| Formula | Space group | Case | expt. | Method | Remark | Result |
|---|---|---|---|---|---|---|
| ordered Hf0.25Zr0.5Ti0.25N | Imm2 | +0.75% biaxial strain in the (001) plane | - | GGA-PBE | - | volume 12 Å³/atom |
| SiGe | P-6m2 | +1% uniaxial strain along [11-20] | - | GGA-PBEsol | - | mean transverse strain -0.186 % |
| Sc-Al compound ScAl | Fd-3m | - | - | GGA-PBEsol | - | density of states within about 0.2 eV of the Fermi level 1.246 states/eV per atom; mean Fermi velocity 2.917 10⁵ m/s |
| barium bismuth antimonide (Ba4BiSb) | I4mm | - | - | r²SCAN+D3(BJ) | - | computed band gap 0.0 eV |
| GeSi6C | Pm | +2.4% uniaxial strain along [010], other dimensions held | - | MACE-MPA-0 (machine-learned potential) | - | energy relative to the unstrained cell 3.419 meV/atom; uniaxial stress, positive in tension 2.577 GPa |
| CNNbTa | R3m | -1% biaxial strain in the (0001) plane | - | GGA-PBEsol | - | strain normal to the (0001) plane 0.808 % |
| barium aluminum hafnium oxide (BaAl2HfO6) | I-42m | - | - | r²SCAN | - | hole mass (harmonic mean over directions) 1.018 m_e |
| Y-Rh-Zn compound Y2RhZn | P4/mmm | +3% biaxial strain in the (001) plane | - | GGA-PBE | - | volume 22 Å³/atom |
| HfTiO4 | C2/m | - | - | GGA-PBEsol | - | mean electron effective mass 0.79 m_e |
| thallium aluminum oxide (TlAlO2) | Fd-3m | - | - | GGA-PBEsol | without LO-TO splitting | highest zone-center phonon frequency 960 cm-1 |
| ordered In0.8Ga0.2N | R3m | - | - | r²SCAN | - | volume 15 Å³/atom |
| ClNi3PSb2 | C2 | - | - | SevenNet-l3i5 (machine-learned potential) | - | volume 18 Å³/atom |
| AsOTa | P21/c | - | - | MACE-MPA-0 (machine-learned potential) | - | volume 16 Å³/atom |
| rock-salt caesium fluoride | - | - | shear modulus 9.61 GPa (NaCl structure, polycrystal, 298 K, Voigt-Reuss-Hill average of single-crystal constants, from single-crystal elastic constants), Young's modulus 25.41 GPa (NaCl structure, polycrystal, 298 K, Voigt-Reuss-Hill average of single-crystal constants, from single-crystal elastic constants), C11 44.06 GPa (NaCl structure), C12 13.8 GPa (NaCl structure), C44 7.75 GPa (300 K) | LDA | - | shear modulus (Hill average) 12.10 GPa; Young's modulus (Hill average) 32.45 GPa; elastic constant C11 68.47 GPa; elastic constant C12 16.91 GPa; elastic constant C44 6.89 GPa |
| ordered Cu3Ta0.5Nb0.5Te4 | P-42m | - | - | PET-MAD-S 1.6 (machine-learned potential) | - | elastic constant C44 17.59 GPa |
| Mn2PbSb | P-6m2 | - | - | PET-OMat-S (machine-learned potential) | - | volume 22 Å³/atom |
| TiMoPt3Co3 | P-4m2 | - | - | GGA-PBEsol | - | volume 13 Å³/atom |
| dicobalt silicide | Fm-3m | spins alternating (001) planes | - | r²SCAN | - | largest spin moment on one atom 0.000 μB |
| yttrium scandium gallium nitride (YScGaN3) | Cm | -3% biaxial strain in the (001) plane, other dimensions held | - | PET-OMAD-S (machine-learned potential) | - | energy relative to the unstrained cell 29.79 meV/atom; mean in-plane stress, positive in tension -14.34 GPa |
| Ti2Ir3Pt3B2 | P4mm | at 3 GPa | - | r²SCAN+SOC | - | density of states within about 0.2 eV of the Fermi level 0.461 states/eV per atom |
| AlB2-type niobium diboride | - | +1.5% uniaxial strain along [1-100] | - | GGA-PBEsol | - | volume 9 Å³/atom |
| SbScSeTe2 | - | 2D form, -2.4% biaxial strain in its plane | - | GGA-PBEsol | - | energy relative to the unstrained cell 9.722 meV/atom; mean in-plane stress, positive in tension -2.261 N/m |
| SiO2 | Ima2 | - | SiO2 (P3221): volume 12.54 Å³/atom (diffraction) | non-SCC DFTB (tight binding) | - | volume 17 Å³/atom |
| C4GePb5 | R3m | - | - | PBE+D3(BJ) | - | density of states within about 0.2 eV of the Fermi level 0.188 states/eV per atom |
| ordered ZnS0.5Se0.5 | P3m1 | -1.2% biaxial strain in the (0001) plane | - | GLLB-SC | - | computed smallest direct gap 2.467 eV |
| AlAs2B5P4 | Cm | - | - | MACE-MPA-0 (machine-learned potential) | - | formation energy -0.1 eV/atom |
| divanadium nitride | P42/mnm | - | - | GGA-PBE | - | density of states within about 0.2 eV of the Fermi level 0.910 states/eV per atom; Drude plasma energy (mean over directions) 4.121 eV; Drude plasma energy (in the basal plane) 4.221 eV; Drude plasma energy (along c) 3.912 eV; resistivity times mean free path, ρλ (mean over directions) 8.159 10⁻¹⁶ Ω m²; resistivity times mean free path, ρλ (in the basal plane) 7.967 10⁻¹⁶ Ω m² |
| Ca4PSbO | I4mm | +0.8% biaxial strain in the (001) plane | - | GGA-PBEsol | - | volume 23 Å³/atom |
| FeRhNi2 | Pmm2 | - | - | GGA-PBE | - | volume 12 Å³/atom |
| monoclinic BaBiO3 | C2/m | +2.4% biaxial strain in the (010) plane | - | GGA-PBE | doubtful: the gap is so narrow that the bands may be crossed or inverted | computed band gap 0.1 eV |
| antiperovskite BPd3Y | - | - | - | LDA | - | volume 15 Å³/atom |
| tantalum monocarbide | R3m | - | TaC (Fm-3m): formation enthalpy -143.6 kJ/mol (298 K) | rev-vdW-DF2 | - | formation energy 0.0 eV/atom |